{"formula": "tetragonal Ga₂ScYN₄", "sg": "P4mm", "xc": "r2SCAN meta-GGA", "crystal density [g/cm^3]": 5.905, "average distance from each atom to its closest neighbor [Å]": 2.029, "a-axis length [Å]": 3.284, "c [Å]": 8.585, "average nearest-neighbor distance at the 6-coordinate Ga site [Å]": 2.221}
{"formula": "tetragonal VTiSi₂", "sg": "P4/mmm", "xc": "GGA-PBEsol", "crystal density [g/cm^3]": 4.289, "average distance from each atom to its closest neighbor [Å]": 2.463, "a-axis length [Å]": 3.490, "c [Å]": 4.927, "average nearest-neighbor distance at the 6-coordinate Si site [Å]": 2.466}
{"formula": "cubic Sn₄Ni₄TiHf₃", "sg": "P4̄3m", "xc": "GGA-PBEsol", "crystal density [g/cm^3]": 9.955, "average distance from each atom to its closest neighbor [Å]": 2.587, "a-axis length [Å]": 5.997, "average distance between Hf and its 4 nearest neighbours [Å]": 2.607, "average distance between Ti and its 4 nearest neighbours [Å]": 2.567}
{"formula": "cubic ordered Li₂Te₀.₂₅S₀.₇₅", "sg": "Pm3̄m", "xc": "GGA-PBEsol", "crystal density [g/cm^3]": 2.301, "average distance from each atom to its closest neighbor [Å]": 2.515, "a-axis length [Å]": 5.863, "average distance between S and its 8 nearest neighbours [Å]": 2.503, "average distance between Te and its 8 nearest neighbours [Å]": 2.653}
{"formula": "B2 YCu", "xc": "GGA-PBEsol", "crystal density [g/cm^3]": 6.286, "average distance from each atom to its closest neighbor [Å]": 2.968, "a-axis length [Å]": 3.428, "average nearest-neighbor distance at the 8-coordinate Cu site [Å]": 2.968, "measured": "a = 3.476 Å"}
{"formula": "CuAu I", "xc": "GGA-PBEsol", "crystal density [g/cm^3]": 15.22, "average distance from each atom to its closest neighbor [Å]": 2.676, "a-axis length [Å]": 2.826, "c [Å]": 3.560, "average nearest-neighbor distance at the 12-coordinate Au site [Å]": 2.726, "measured": "a = 2.8, c = 3.67 Å (diffraction); CuAu (tetra-auricupride, P4/mmm): density = 15.03 g/cm³"}
{"formula": "TiGe", "sg": "P63/mmc", "xc": "r2SCAN meta-GGA", "crystal density [g/cm^3]": 4.677, "average distance from each atom to its closest neighbor [Å]": 2.519, "a-axis length [Å]": 4.428, "c [Å]": 5.038, "average nearest-neighbor distance at the 4-coordinate Ti site [Å]": 2.538, "measured": "TiGe (orthorhombic, Pmm2): density = 5.86 g/cm³"}
{"formula": "L12 PdCu3", "sg": "Pm-3m", "xc": "GGA-PBEsol", "crystal density [g/cm^3]": 10.12, "average distance from each atom to its closest neighbor [Å]": 2.583, "a-axis length [Å]": 3.653, "average nearest-neighbor distance at the 12-coordinate Pd site [Å]": 2.583, "measured": "a = 3.65 Å (L1_2)"}